Simulation summary

tetragonal TaBiCa2O6 in #87 by HSE06@PBE → theoretical electronic band gap 3.74 eV
monoclinic Sn4Cu3Au in #10, (001)-plane biaxial strain: +1.6% by PBEsol+D3 → theoretical electronic band gap 0.00 eV
rock-salt LiCl in Fm-3m, at 1.5 GPa by GW (G0W0 from PBE) → theoretical electronic band gap 9.37 eV [lab value: LiCl (Fm-3m) at ambient pressure: optical gap = 8.6 eV (lowest absorption peak)]
3R-WS2 in R3m by PBE0@PBE → theoretical electronic band gap 2.01 eV [lab value: optical gap = 2.07 eV (3R)]
triclinic Si11GeN16 in #1, uniaxial strain ε = +2% along [001] by PBEsol → theoretical electronic band gap 4.16 eV
tetragonal SnTi2SrO6 in #123 by PBEsol+U → theoretical electronic band gap 1.80 eV
orthorhombic SnSiO4 in #22, (001)-plane biaxial strain: -3% by PBE+D3(BJ) → theoretical electronic band gap 2.38 eV
triclinic MgH2MoO5 in #2, +2% strain along [001], no Poisson relaxation by PBE0@PBE → theoretical electronic band gap 6.57 eV
tetragonal ZrHfGe2O8 in #89 by HSE06@PBE → theoretical electronic band gap 5.80 eV
α-quartz silicon dioxide by LDA → theoretical electronic band gap 6.07 eV [lab value: optical gap = 8.5 eV (the onset of absorption, not the exciton's peak, at 80 K, by optical absorption, on a single crystal)]
GaCuBr4, freestanding sheet, +2% in-plane biaxial strain by PBE → theoretical electronic band gap 0.51 eV
monoclinic NbScY2O7 in #8 by LDA → theoretical electronic band gap 4.07 eV
rhombohedral Bi3AsSe3Te3 in #160, in the Bi3SbSe3Te3 lattice by PBE+D3(BJ) → theoretical electronic band gap 0.24 eV
rhombohedral Sn3Ge6Si in #160, (0001)-plane biaxial strain: +0.5% by LDA → theoretical electronic band gap 0.00 eV
hexagonal Pb2Mo in #180 by PBE → theoretical electronic band gap 0.00 eV
tetragonal ZnSnO2 in #115 by PBE → theoretical electronic band gap 0.00 eV
tetragonal HfZrO4 in #119, biaxially strained by +3% in the (001) plane, cell otherwise fixed by GW (G0W0 from PBE) → theoretical electronic band gap 5.56 eV
In3GaP4 in R3m by LAK → theoretical electronic band gap 1.38 eV [lab value: In0.75Ga0.25P (P63mc): band gap = 1.6 eV (nanostructure, 10 K, photoluminescence assigned to band-to-band emission)]
cubic Ga4ZnCdO8 in #216, at p = 20 GPa by r2SCAN → theoretical electronic band gap 3.17 eV
γ-silicon nitride by HSE06@PBE → theoretical electronic band gap 4.80 eV [lab value: band gap = 4.85 eV (powder, soft X-ray emission and absorption)]
SnHfO2S in P4/mmm by HSE06@PBE → theoretical electronic band gap 1.25 eV
monoclinic Cd4SSe2Te in #8, uniaxial strain ε = -3% along [010] by AM05 → theoretical electronic band gap 0.34 eV
cubic perovskite rubidium zinc fluoride in #221, (110)-plane biaxial strain: +1% by PBE+D3 → theoretical electronic band gap 3.59 eV
hexagonal germanium oxide by PBEsol0 → theoretical electronic band gap 6.01 eV [lab value: band gap = 6.6 eV (hexagonal, quartz type)]